Simulation summary

- Li$_{4}$H$_{3}$O$_{3}$I (P2$_{1}$/m), cell parameters taken from Li$_{4}$H$_{3}$O$_{3}$Br: PW91 calculated lowest direct band-gap energy E$_{dir}$ 4.700 eV
- Al$_{4}$NP$_{2}$As (R3m): r2SCAN calculated lowest direct band-gap energy E$_{dir}$ 0.177 eV
- Sr$_{2}$HfPbO$_{6}$ (Fm-3m), at 4.5 GPa: PBEsol calculated lowest direct band-gap energy E$_{dir}$ 2.917 eV
- In$_{4}$GaAlAs$_{6}$ (Cm): r²SCANh calculated lowest direct band-gap energy E$_{dir}$ 0.909 eV
- matlockite-type BaFBr (P4/nmm), -2.4% uniaxial strain along [110]: TPSS calculated lowest direct band-gap energy E$_{dir}$ 4.849 eV; vs expt.: unstrained BaFBr (P4/nmm): band gap 8.3 eV (excitation spectrum threshold)
- SnHfO$_{3}$ (R-3), ε$_{biax}$ = -1.5% in the (0001) plane: optB88-vdW calculated lowest direct band-gap energy E$_{dir}$ 3.456 eV
- ordered GeS$_{0.25}$Se$_{0.75}$ (Pm): PBEsol0 calculated lowest direct band-gap energy E$_{dir}$ 2.192 eV
- ordered ZnSe$_{0.25}$Te$_{0.75}$ (P3m1): GW (G₀W₀@PBE) calculated lowest direct band-gap energy E$_{dir}$ 1.319 eV
- LaBiScAlO6 (I-4): PBEsol calculated lowest direct band-gap energy E$_{dir}$ 2.385 eV
- Cd4Al6O12S (I-43m), -3% uniaxial strain along [111]: HSE06@PBE calculated lowest direct band-gap energy E$_{dir}$ 4.260 eV
- KBiZr$_{2}$O$_{6}$ (Pmm2), uniaxial [010] strain of +3.6%, laterally clamped: PBE0@PBE calculated lowest direct band-gap energy E$_{dir}$ 5.293 eV
- CaMg$_{2}$Bi$_{2}$ (P-3m1), [0001] axis strained uniaxially by +1.5%: LDA (VWN) calculated lowest direct band-gap energy E$_{dir}$ 0.452 eV
- tetragonal PbTiO$_{3}$, (001)-plane biaxial strain: +3%, cell clamped out of plane: r²SCANh calculated lowest direct band-gap energy E$_{dir}$ 3.278 eV
- ScCdInO$_{4}$ (R3m), at 7.5 GPa: HSE06+D3(BJ)-ATM calculated lowest direct band-gap energy E$_{dir}$ 2.896 eV
- AgLiTa2O6 (R3): HSE06@PBE calculated lowest direct band-gap energy E$_{dir}$ 4.184 eV
- BiSb$_{3}$Se$_{4}$Te$_{2}$ (Pm), (001)-plane biaxial strain: +3%, cell clamped out of plane: HSEsol calculated lowest direct band-gap energy E$_{dir}$ 0.614 eV